Ba (space group Fm-3m) by rev-vdW-DF2 => volume 59.5 Å³/atom [observed: Ba (Im-3m): volume 63.44 Å³/atom (300 K, diffraction)]
Nb3Te2 (space group I4/mmm, no. 139) by vdW-DF3-opt2 => magnetic moment 0.00 μB/atom
Fe2CoGa (space group F-43m) by r2SCAN meta-GGA => largest atomic moment 2.79 μB, magnetisation 1.60 T, size of the spin polarisation at Fermi level 51 %, lead of parallel spins over the best other order 103 meV per magnetic atom [observed: Fe2CoGa (L2_1, Fm-3m): saturation moment per atom 1.27 μB]
GePd5Sc (112) (space group P4/mmm, no. 123) by r2SCAN meta-GGA (remark: on (112), S next to Pd, H to Pd and Sc) => energy of H2S's fragments side by side in r2SCAN -1.60 eV
NbO6SbTi (space group P-1, no. 2) by r2SCAN+U => magnetic moment 0.00 μB/atom
GeSi7 (space group R3m) by HSE06 hybrid DFT => volume 20.4 Å³/atom
CdCu4S8Si2Zn (space group P-42m, no. 111) by r2SCAN meta-GGA => shear modulus 34 GPa, Young's modulus 91 GPa
RhCu2 (space group P-3m1) by r2SCAN+rVV10 => bulk modulus 206 GPa
Eu3InO (110) (space group Pm-3m, no. 221) by r2SCAN meta-GGA => surface energy 0.79 J/m2
CdCu2GeSTe3 (010) (space group Cm, no. 8) by r2SCAN meta-GGA (remark: on (010), C next to Cd and Cu, H to Cu and Te) => energy of CH4's fragments side by side in r2SCAN 1.26 eV
C2/c clinoferrosilite (iron(II) metasilicate), (110) facet by r2SCAN+U (remark: with the H2O split) => adsorption energy of H2O on a metal or metalloid ion -1.10 eV, adsorption energy of H2O on a metal or metalloid ion less that of NH3 -0.11 eV
ZrPtGe2 (space group P4/nmm) by r2SCAN meta-GGA => formation energy -0.65 eV/atom